Computed values

S in P3221 (+3% uniaxial strain along [1-100]) was studied in PET-MAD-S 1.6+D3(BJ) (machine-learned potential), where its mean atomic volume equals 25.4 Å³/atom. In experiments on unstrained S (Fddd), the volume is 26.15 Å³/atom (293 K, diffraction).
Within PET-OMat-S (machine-learned potential), HfTi3O8 in P2/m is found to have a mean atomic volume of 11.2 Å³/atom.
ZrTa2NbN4 in P3m1 was studied in PBE, where its mean atomic volume equals 13.6 Å³/atom.
B2SbN in P-4m2 was studied in PBE, where its mean atomic volume equals 12.1 Å³/atom.
Within PBE, Ge3Cr2As4 in P63/mmc is found to have a mean atomic volume of 18.9 Å³/atom.
Within rev-vdW-DF2, BN in Fmm2 is found to have a mean atomic volume of 9.0 Å³/atom. In the lab, BN (F-43m) shows a volume of 5.91 Å³/atom (diffraction).
CuPt-ordered Ga2PAs was studied in PET-MAD-S 1.6 (machine-learned potential), where its mean atomic volume equals 21.5 Å³/atom.
Within optB88-vdW, alpha-SnO in P4/nmm (+0.5% biaxial strain in the (001) plane) is found to have a mean atomic volume of 19.7 Å³/atom. When unstrained SnO (P4/nmm) is measured, the volume is 17.46 Å³/atom (diffraction).
Pr2MnN2Cl2 in I4/mmm was studied in PBEsol, where its mean atomic volume equals 16.3 Å³/atom.
BiGaSb2Te6 in R3m was studied in r2SCAN+D3(BJ), where its mean atomic volume equals 31.7 Å³/atom.
Co7Pd3 in P3m1 (-1% [1-100] uniaxial strain) was studied in PBE, where its mean atomic volume equals 12.4 Å³/atom.
Within PBEsol, L12 NbZn3 in Pm-3m is found to have a mean atomic volume of 14.6 Å³/atom. In the lab, it shows a volume of 15.22 Å³/atom (diffraction).
Ga3PAsSb in Imm2 was studied in WC, where its mean atomic volume equals 24.1 Å³/atom.
Li2SiO3 in Cmc21 (-2.4% biaxial strain in the (001) plane) was studied in PBEsol, where its mean atomic volume equals 9.5 Å³/atom. As measured, unstrained Li2SiO3 (Cmc21) has a volume of 9.84 Å³/atom (diffraction).
Within LDA, cubic indium monoarsenide in F-43m (biaxially strained by -2.4% in the (001) plane) is found to have a mean atomic volume of 26.8 Å³/atom. Measurements on unstrained InAs (F-43m) find a volume of 27.79 Å³/atom (diffraction).
HfSnO4 in P-4m2 was studied in PBE, where its mean atomic volume equals 11.8 Å³/atom.